First-principles data

Calculations on Au2 Mg3 Zn1 (space group P4/mmm) with PBEsol yield a volume of 17.3 Å³ per atom.
With PBEsol, we obtain for Ca1 La4 Mg1 S1 Se5 (space group Pm) a volume of 25.4 Å³ per atom.
With r2SCAN, we obtain for Bi2 O1 Sr3 (space group Cmcm) a volume of 31.1 Å³ per atom.
With r2SCAN+rVV10, we obtain for Au2 La1 Ni1 (space group Cmcm) a volume of 19.4 Å³ per atom.
With r2SCAN, we obtain for Ga1 Mg1 Y3 Zn1 (space group Cm) a volume of 23.9 Å³ per atom.
With SevenNet-0 (machine-learned potential), we obtain for Au1 Ba1 O2 (space group C2/m) a volume of 18.9 Å³ per atom.
With PBEsol, we obtain for Ag5 As2 Na1 S8 (space group Pm) a volume of 22.4 Å³ per atom.
With PBEsol, we obtain for CoMg2In2 (space group P4/mmm) a volume of 22.6 Å³ per atom.
Calculations on clinopyroxene SrCoGe$_{2}$O$_{6}$ with r2SCAN yield a volume of 12.5 Å³ per atom.
Calculations on SrLa4Mg (space group P4/mmm) with PBEsol yield a volume of 35.2 Å³ per atom.
Calculations on Cd2 S1 Te1 (space group Cm) with MACE-MPA-0 (machine-learned potential) yield a volume of 31.4 Å³ per atom.
Calculations on barium orthostannate (space group Ama2) with HSE06 yield a volume of 19.4 Å³ per atom. In the lab, Ba2SnO4 (I4/mmm) shows a volume of 16.17 Å³/atom (diffraction).
With r2SCAN, we obtain for Cs1 I2 K1 O12 Ti2 (space group C2) a volume of 16.6 Å³ per atom.
Calculations on Cr1 Rh1 Ta1 V3 (space group Pm) with PET-OMat-S (machine-learned potential) yield a volume of 14.0 Å³ per atom.
Calculations on La1 Na2 S3 Sb1 Te1 (space group Pm) with PBEsol yield a volume of 25.7 Å³ per atom.
Calculations on ruthenium dioxide (space group P4$_{2}$/mnm) with vdW-DF3-opt2 yield a volume of 10.5 Å³ per atom. As measured, RuO2 (P42/mnm) has a volume of 10.46 Å³/atom (diffraction).
Calculations on Ca1 In7 Ir2 (space group I4/mmm) with PBEsol yield a volume of 22.3 Å³ per atom.
Calculations on Co1 Sc4 (space group I4/m) with PBEsol yield a volume of 20.0 Å³ per atom.
With r2SCAN, we obtain for AuAg6Zn2 (space group C2/m) a volume of 16.6 Å³ per atom.
With HSE06, we obtain for SnHg3S4 (space group P-43m) a volume of 27.8 Å³ per atom.
With SOGGA, we obtain for Ni1 Pd6 Sn1 (space group P4/mmm) a volume of 14.5 Å³ per atom.
Calculations on CASN (space group P2$_{1}$) with r2SCAN yield a volume of 11.7 Å³ per atom.
With r2SCAN+D3(BJ)-ATM, we obtain for Sn1 Y2 Zn1 (space group P2$_{1}$/m) a volume of 25.5 Å³ per atom.
With r2SCAN, we obtain for Ge1 Mg1 Pb2 S2 Se2 (space group C2) a volume of 24.3 Å³ per atom.